First-principles data

Formula; Symmetry; Case; lab value; Theory; Cell volume per atom [Å^3/atom]
Li2PbTa2O7; #139; -; -; DFT (PBE); 12
Ag6AsPO8; #195; at 12 GPa; -; DFT (PBEsol); 13
In4SeS3; #1; +1.5% biaxial strain in the (001) plane; -; PBE+D3(BJ); 24
GeSi3O8; #5; -; -; rigid-ion Morse (force field); 14
KLaSn2O6; #123; +1.6% biaxial strain in the (100) plane; -; MACE-MPA-0 (machine-learned potential); 14
HfTiSe4; R-3m; at 6 GPa; -; MACE-MPA-0 (machine-learned potential); 20
WTi3O8; #12; -1% biaxial strain in the (001) plane; -; r2SCAN meta-GGA; 11
BaSnZr2O6; #25; +0.5% biaxial strain in the (001) plane; -; PET-MAD-S 1.6 (machine-learned potential); 15
HfSiO4 (hafnium silicate); #119; +1.5% biaxial strain in the (001) plane; unstrained HfSiO4 (I41/amd): volume 10.73 Å³/atom (diffraction); RPBE; 12
PtAg3; Pm-3m; +0.75% biaxial strain in the (001) plane; -; EAM (force field); 16
Sm3CoPt2In3; #174; -; -; DFT (PBE); 22
YGaPb; #189; -; -; PET-OMAD-S (machine-learned potential); 24
CdHgTe2; #26; -; -; AM05; 35
LaCuPb; #194; -; -; MACE-MPA-0 (machine-learned potential); 26
TaNbP2; #44; -; -; DFT (PBE); 16
Zr2Ge2TeO; #99; at 5 GPa; -; DFT (PBE); 18
nordenskiöldine (CaB2SnO6); -; at 12 GPa; CaB2SnO6 (R-3) at ambient pressure: volume 10.96 Å³/atom (diffraction); PET-OMat-S (machine-learned potential); 10
moganite (silica); #15; -; volume 12.67 Å³/atom (298 K, diffraction); SevenNet-l3i5 (machine-learned potential); 14
CaTiCd4Sb4; #10; -1.2% uniaxial strain along [010]; -; DFT (PBEsol); 26
Sn3Si3C4Ge2; #156; -1.5% uniaxial strain along [1-100]; -; rev-vdW-DF2; 17
L12 scandium trialuminide; -; -; -; DFT (PBEsol); 17
CuAu-ordered GaAlAs2; P-4m2; -; -; PBE+D3; 23
ScSbGe2Te2; #99; -; -; DFT (PBEsol); 23
Al2GaPAs2; Imm2; -; -; PET-OMat-S (machine-learned potential); 23